{"compound": "monoclinic sodium antimonite", "space_group": "#15", "method": "HSE06", "theoretical band-gap energy [eV]": 2.28}
{"compound": "orthorhombic NaFeTiO4", "space_group": "#26", "method": "r²SCAN+U", "ρ [g/cm3]": 4.33, "energy above the convex hull of competing phases [meV per atom]": 8, "experiment": "NaFeTiO4 (Pnma): density 4.339 g/cm³ (X-ray density, X-ray diffraction)"}
{"compound": "orthorhombic In2Nb3Mo3O12", "space_group": "#25", "method": "r2SCAN", "bulk modulus [GPa]": 83}
{"compound": "Nb2VAl", "space_group": "Fm-3m", "system": "(310) surface", "method": "r²SCAN+rVV10", "E_surf [J/m^2]": 2.38}
{"compound": "hexagonal calcium sulfide", "space_group": "#194", "method": "r2SCAN", "average volume per atom [A^3/atom]": 23.1, "experiment": "CaS (Fm-3m): volume 23.03 Å³/atom (diffraction)"}
{"compound": "orthorhombic copper gallium oxide", "space_group": "#33", "method": "r²SCAN+rVV10", "total magnetic moment per atom [μ_B/atom]": 0.00}
{"compound": "triclinic SnSb3S3Br5", "space_group": "#1", "method": "r²SCAN+rVV10", "ρ [g/cm3]": 4.81, "atomisation energy per atom [eV/atom]": 2.92}
{"compound": "omega-phase FeCu2Al7 (103)", "system": "without spin polarization", "method": "r2SCAN", "E_surf [J/m^2]": 1.60}